Calculated properties

r²SCAN predicts that Nb10ZnAl4 (P2/m) has a theoretical energy band gap of 0.00 eV.
GW (G0W0 from r2SCAN) predicts that TlAuS2 (P4/mbm) (start: r²SCAN) has a theoretical energy band gap of 0.98 eV.
rev-vdW-DF2 predicts that CaZnPbAs2 (P-3m1) has a theoretical energy band gap of 0.00 eV.
When NaCu3Sn2O6 (C2/c) is measured, the band gap is 2.2 eV (powder, diffuse reflectance at room temperature). HSE06 predicts that NaCu3Sn2O6 (C2/m, no. 12) has a theoretical energy band gap of 1.82 eV.
G0W0 with spin-orbit coupling predicts that Ba2SnTe4 (P21/m, no. 11) has a theoretical energy band gap of 1.57 eV.
HSE06 gives Ti3O3N2 (C2/m, no. 12) a theoretical energy band gap of 2.80 eV.
r²SCAN gives ZnBeSe2 (Pmn21, no. 31) a theoretical energy band gap of 2.95 eV.
In the lab, RbF (Fm-3m) shows a band gap of 10.4 eV. DD-RSH-CAM with spin-orbit coupling gives rubidium fluoride (P63/mmc, no. 194) a theoretical energy band gap of 11.34 eV.
HSE06 gives Mg6CoO7 (R-3) a theoretical energy band gap of 4.54 eV.
r²SCAN gives ordered Sn0.75Ge0.25 (I-42d, no. 122) a theoretical energy band gap of 0.00 eV.
HSE06 gives La2LuGa4AlO12 (I41/acd, no. 142) a theoretical energy band gap of 5.26 eV.
Measurements on (In0.25Ga0.75)2O3 (alloy) find a band gap of 4.55 eV (PLD film). HSE06+D3 gives InGa3O6 (R3m) a theoretical energy band gap of 3.60 eV.
r²SCAN predicts that Sc2HfNbC2N2 (Cmmm, no. 65) has a theoretical energy band gap of 0.00 eV.
r²SCAN predicts that CaAu (Cmcm, no. 63) has a theoretical energy band gap of 0.00 eV.
HSE06 gives ZrAuIn (F-43m, no. 216) a theoretical energy band gap of 0.68 eV.
HSEsol predicts that Ca2OSe (Pmmm) has a theoretical energy band gap of 2.54 eV.